Simulation summary

Experimentally, Al0.8In0.2N (alloy, P63mc) has a band gap of 4.24 eV (film, along c, 300 K, spectroscopic ellipsometry). At the HISS level, InAl4N5 [I-4] shows a calculated bandgap energy of 5.05 eV. At the HSE06 level, a tetragonal FeCuAl(100) slab [P4/nmm] (5.8 Å film) shows a net magnetic moment μ of 0.96 Bohr magnetons per atom. According to N12, the point defect In_Sn in stannite Cu2HgSnSe4 (1 in 5) has a calculated energy gap between occupied and unoccupied states of 0.000 eV. At the r²SCAN level, vanadium at the Cr position in rhombohedral NaCrF6 [R-3] (1 in 4) shows a density of states N(E) averaged over approximately EF ± 0.4 eV of 0.209 states/eV per atom, a spin polarization ratio near the Fermi energy of 99.91 %, a total spin moment ms of the cell of 3 μ_B and a highest spin magnetic moment among all atomic sites of 1.016 μ_B. At the HSE06 level, triclinic W3Co2Rh [P-1] shows a density of states N(E) averaged over approximately EF ± 0.4 eV of 0.622 states/eV per atom. At the HSE06 level, monoclinic Pd8ZnIn2 [C2/m] (remark: doubtful: it includes the strain energy of another functional's geometry) shows an E_form of -0.57 eV atom⁻¹. According to r²SCAN, tetragonal Sc3AgIn2 [P4/mmm] has a unit-cell edge length a of 3.402 Å, a length of lattice vector c of 11.19 Å, a density ρ of 6.054 g/cm3, a ⟨dNN⟩ of 3.018 Å and a separation of the closest pair of atoms of 2.942 Å. According to HSE06, a monoclinic K2HgSeTe(010) slab [P21/m] (9.1 Å film) has an E_surf of 0.23 J m-2. At the rev-vdW-DF2 level, tetragonal Rh2WO6 [P42/mnm] shows a density of states N(E) averaged over approximately EF ± 0.4 eV of 0.322 states/eV per atom. At the PBEsol level, triclinic CsGeTaS5 [P-1] shows an E_form of -0.91 eV atom⁻¹. At the HSEsol level, tetragonal CrCu8 [I4/mmm] shows a net magnetic moment μ of 0.49 Bohr magnetons per atom. According to HSE06, a (110)-oriented slab of ScPtAgZn (about 9 Å thick, with Cd for the outermost Ag) has a calculated bandgap energy of 0.00 eV. At the HSE06 level, the (11-20) surface of SrLaTeSe [R3m] (6.6 Å film) shows a calculated bandgap energy of 0.00 eV. At the MEAM (force field) level, rhombohedral Mn2FeCo [R3m] shows a Voigt–Reuss–Hill shear modulus of 49.72 GPa, an isotropic Young's modulus in the Voigt–Reuss–Hill (VRH) scheme of 135.4 GPa, an elastic stiffness c11 of 247.8 GPa, an elastic stiffness c12 of 125.8 GPa, an elastic stiffness c13 of 113.2 GPa and an elastic stiffness c33 of 268.0 GPa. According to r²SCAN, the point defect V_Cl× (site 2 of 8) in orthorhombic W6PCl17 [Imm2] (24-atom cell) has a total spin moment ms of the cell of 3 μ_B and a highest spin magnetic moment among all atomic sites of 0.566 μ_B. At the MACE-MPA-0 (machine-learned potential) level, triclinic Fe4AsP3Se4 [P1] shows a cell volume per atom of 14.7 A^3/atom. At the HSE06 level, a (010)-oriented slab of TiW2NbO8 (about 10 Å thick (on the ordered crystal's own axes)) shows a density of states N(E) averaged over approximately EF ± 0.2 eV of 0.294 states/eV per atom. At the r2SCAN+rVV10 level, Al substituting for Pt in Ca2Pt3Sn [R-3m] (1 in 12) shows a density of states N(E) averaged over approximately EF ± 0.4 eV of 0.433 states/eV per atom. At the LDA level, Si4Se3S [C2] (remark: doubtful: it relaxed to a cell whose proportions differ from the given one's by over 8%) shows a cell volume per atom of 24.0 A^3/atom. At the PET-OMat-S (machine-learned potential) level, a cubic MgAg2In(110) slab [Fm-3m] (7.0 Å film) shows an E_surf of 0.61 J m-2. According to HSE06, the point defect V_Pt× (site 2 of 3) in tetragonal La2ScPt4Ga3 [P-4m2] (30-atom cell, from the pure elements) (remark: doubtful: it includes the strain energy of another functional's geometry) has a defect formation enthalpy ΔHf of 2.12 eV. According to LDA, trigonal NbSnS2Se2 [P-3m1] has a density of states N(E) averaged over approximately EF ± 0.4 eV of 0.329 states/eV per atom. At the HSE06 level, the point defect Na_Y (15-fold site) in hexagonal Y5Si3 [P63/mcm] (1 in 20) shows a substitutional energy of 1.89 eV. According to HSE06, the (11-20) surface of RbNaPb2As2 [P3m1] (10.7 Å film) has a ⟨dNN⟩ of 2.895 Å, a distance between the top and bottom atomic planes of the slab of 9.939 Å and a separation of the closest pair of atoms of 2.648 Å. At the PET-MAD-S 1.6 (machine-learned potential) level, La3Al3Ga [Imm2] (remark: doubtful: it relaxed to a cell whose proportions differ from the given one's by over 8%) shows an aggregate shear-wave velocity VS of 2.090 km/s and a Debye temperature derived from elastic moduli of 232.3 K. Measurements on FePd3 (Pm-3m) find an ordered moment of 2.72 μB (Cu3Au type, for Fe, ordered state). According to AM05, L12 FePd3 [Pm-3m] has a density of states N(E) averaged over approximately EF ± 0.2 eV of 0.774 states/eV per atom, a spin polarization ratio near the Fermi energy of -46.77 % and a highest spin magnetic moment among all atomic sites of 3.341 μ_B. According to r²SCAN, tetragonal CSi7 [P-4m2] has a unit-cell edge length a of 3.649 Å and a length of lattice vector c of 10.43 Å. At the PBEsol level, the point defect V_Mg× (site 1 of 3) in triclinic Mg3Cd3Se4Te2 [P1] (24-atom cell) (remark: doubtful: the moment doesn't fit the electron count, so bands are partly filled on this k-mesh) shows a calculated largest gap near EF of 1.131 eV and a calculated energy gap between occupied and unoccupied states of 0.000 eV. According to r²SCAN, the point defect Ti_i× in trigonal Ti2N [P-3m1] (27-atom cell) has a density of states N(E) averaged over approximately EF ± 0.4 eV of 0.708 states/eV per atom. At the PBEsol level, the point defect Ga_Cd (next to 4 Te) in orthorhombic Cd4SeTe3 [Amm2] (25% Ga) shows a calculated energy gap between occupied and unoccupied states of 0.000 eV. Experimentally, Rb2MnF5 (P4/mmm) has an ordered moment of 3.3 μB (for Mn, give or take 0.1, by neutron diffraction, on a powder). According to PBEsol+U, Rb2MnF5 [P4/mmm] has a highest spin magnetic moment among all atomic sites of 3.685 μ_B. At the HSEsol level, the point defect Hf_Zr (site 1 of 2) in orthorhombic Zr2TiSiO8 [Cmm2] (1 in 8) shows a calculated largest gap near EF of 3.858 eV and a calculated energy gap between occupied and unoccupied states of 3.858 eV.